Calculated properties

- pyrochlore Y2Ti2O7 in Fd-3m: r2SCAN+rVV10 isotropic shear modulus 112 GPa, effective isotropic Young modulus Y 286 GPa, Poisson's ratio of a randomly oriented polycrystal 0.270, C11 367 GPa, C12 128 GPa, C13 128 GPa; vs experiment: C11 = 329.5 GPa (single crystal, resonant ultrasound spectroscopy)
- zinc-blende indium monoarsenide: RPBE volume 30.6 Å³ per atom; vs experiment: volume = 27.79 Å³/atom (diffraction)
- Mo5Ge3 in P63/mcm: r2SCAN+D4 formation energy from the elements -0.01 eV/atom
- frankdicksonite (barium difluoride): vdW-DF3-opt2 bulk modulus K 60 GPa; vs experiment: bulk modulus = 56.82 GPa (298 K, isothermal)